Calculated properties

At the SevenNet-l3i5 (machine-learned potential) level, CaGaIn (#194) shows a volume of 25 Å³ per atom. At the mBEEF level, CuSiO3 (R3c) shows an energy of formation of -1.8 eV per atom. At the HSE level, VNi3Se4 (#215) shows a density of states within about 0.4 eV of the Fermi level of 0.728 states/eV per atom. According to GGA-PBEsol, B2 IrAl (Pm-3m) (+2% uniaxial strain along [110]) has a density of states within about 0.2 eV of the Fermi level of 0.363 states/eV per atom, a mean Fermi velocity of 3.823 10⁵ m/s, an energy relative to the unstrained cell of 5.365 meV/atom and a uniaxial stress, positive in tension of 6.270 GPa. According to GGA-PBEsol, W4GaGeC2 (#187) has a computed band gap of 0.0 eV. According to PET-OMat-S (machine-learned potential), BeZn3SSe3 (#8) has a volume of 21 Å³ per atom. At the PET-MAD-S 1.6 (machine-learned potential) level, Bi2YS4I (#12) (remark: doubtful: it relaxed to a cell whose proportions differ from the given one's by over 8%) shows a lowest optical phonon at the zone centre (negative if imaginary) of 36.15 cm⁻¹. According to r²SCAN, ZrTa2W8 (C2/m) has an elastic Debye temperature of 319.2 K. According to TASK, Au2InAlSSe3 (#1) has a median energy of the optical transitions of 6.171 eV. According to HSE12s, CdHg5Te6 (#156) has a computed band gap of 0.2 eV. At the rMS-RPBEl level, Cu2O (#225) shows a volume of 11 Å³ per atom. When Cu2O (Pn-3m) is measured, the volume is 12.97 Å³/atom (diffraction). At the PET-OMat-S (machine-learned potential) level, Zr3CN2 (#187) shows a volume of 12 Å³ per atom. According to TPSS, WTeO6 (#65) (remark: doubtful) has a hole mass (harmonic mean over directions) of 1.671 m_e. At the WC level, CaLiBi (#129) shows an energy of formation of -0.8 eV per atom. According to BEEF-vdW, Ge4SO7 (#146) (remark: doubtful: it includes the strain energy of another functional's geometry) has an energy of formation of -1.0 eV per atom. According to GGA-PBEsol, MnS (Fm-3m) (remark: not the ground state) has a bulk modulus of 61 GPa. In the lab, it shows a bulk modulus of 81 GPa (298 K, isothermal). At the r²SCAN level, Sr2LuFeO6 (#225) shows a Poisson's ratio (Hill average) of 0.277, a longitudinal speed of sound in a polycrystal of 6.451 km/s, a transverse speed of sound in a polycrystal of 3.581 km/s and an elastic Debye temperature of 509.2 K. At the revTPSS level, Al2Sn2O7 (#15) (remark: doubtful: it includes the strain energy of another functional's geometry) shows an energy of formation of -2.2 eV per atom. According to HSE, Pt3Pd4Cu (#139) (pressure: 15 GPa) has a volume of 14 Å³ per atom. At the HSEsol level, AlCl3 (#148) shows a computed smallest direct gap of 6.794 eV. At the r2SCAN+rVV10+SOC level, Ti2Se3 (#166) (uniaxial [11-20] strain of -1%) shows a density of states within about 0.2 eV of the Fermi level of 0.860 states/eV per atom. At the PBEsol+D3(BJ) level, LaSi4C4 (#187) shows a volume of 18 Å³ per atom. According to optB88-vdW, Pb4ZnS2Se3 (#166) has an energy of formation of -0.6 eV per atom. At the SOGGA11 level, Fe13Co2 (C2/m) (remark: doubtful: it includes the strain energy of another functional's geometry) shows an energy of formation of 0.0 eV per atom. At the HSE level, NiPdPt6Ge4 (#6) (remark: doubtful: it includes the strain energy of another functional's geometry) shows an energy of formation of -0.5 eV per atom. According to HISS, Ge13SiC2 (#8) (uniaxial [001] strain of -3%) (remark: doubtful: the k-points may have missed a band edge, or a crossing of bands) has a computed smallest direct gap of 0.225 eV. According to HSE, MnRu2Ga (#166) has a volume of 13 Å³ per atom. According to HSE, TaCo4Al5 (#123) (biaxially strained by +1% in the (001) plane, cell otherwise fixed) has a density of states within about 0.2 eV of the Fermi level of 0.273 states/eV per atom, an energy relative to the unstrained cell of 3.424 meV/atom and a mean in-plane stress, positive in tension of 4.433 GPa. At the r²SCAN level, Ti3PO2 (#164) shows a lattice constant a of 3.169 Å, a lattice constant c of 7.920 Å, a density of 4.981 g/cm³ and a mean distance to the nearest neighbour of 2.211 Å. At the r²SCAN level, AlTiTaO6 (#102) shows a mean electron mass of 1.43 electron masses. At the r2SCAN0 level, MgBeZn4S6 (Cm) shows a computed band gap of 4.9 eV. According to PET-OMat-S (machine-learned potential), GdY2Ag3In3 (Amm2) (+1% biaxial strain in the (001) plane, other dimensions held) has an energy relative to the unstrained cell of 2.149 meV/atom and a mean in-plane stress, positive in tension of 1.401 GPa.